Computed values

formula	symmetry	system	theory	remark	highest phonon wavenumber at q = 0 (without LO–TO splitting) [cm^-1]	experiment
Bi2TiAlO6	I4/m	-	MACE-MPA-0 (machine-learned potential)	without LO-TO splitting	614	-
indium fluoride	R-3c, rhombohedral	pressure: 10 GPa	r2SCAN	without LO-TO splitting	617	-
molybdenum disulfide	-	free-standing 2D crystal, biaxial strain ε<sub>∥</sub> = +3%	PET-MAD-S 1.6 (machine-learned potential)	without LO-TO splitting	421	-
antimony telluride	-	free-standing 2D crystal	PET-OMat-S (machine-learned potential)	without LO-TO splitting	170	-
Sc<sub>2</sub>PCl<sub>3</sub>	P4/mmm, tetragonal	-	MACE-MPA-0 (machine-learned potential)	without LO-TO splitting	251	-
AgLiSO4	P63	-	PBE	without LO-TO splitting	1123	-
Pb<sub>2</sub>SeTe	R-3m, rhombohedral	pressure: 1 GPa	PET-MAD-S 1.6 (machine-learned potential)	without LO-TO splitting	123	-
Nb<sub>2</sub>SnGeO<sub>8</sub>	Cmm2, orthorhombic	-	PET-MAD-S 1.6 (machine-learned potential)	without LO-TO splitting	818	-
Mg2ZrTiO6	P4/mmm	at 5 GPa	CHGNet 0.3.0 (machine-learned potential)	without LO-TO splitting	947	-
YbC<sub>6</sub>	P6<sub>3</sub>/mmc, hexagonal	-1.5% (0001) biaxial strain	PET-OMat-S (machine-learned potential)	without LO-TO splitting	1568	unstrained YbC6 (stage-1 graphite intercalation compound, P63/mmc): highest zone-centre phonon = 1515 cm⁻¹ (300 K, micro-Raman)
TiAl3N4	P-43m	-	LDA	without LO-TO splitting	718	-
AlCu	P4/mmm, tetragonal	+2.25% (001) biaxial strain	vdW-DF-cx	without LO-TO splitting	269	-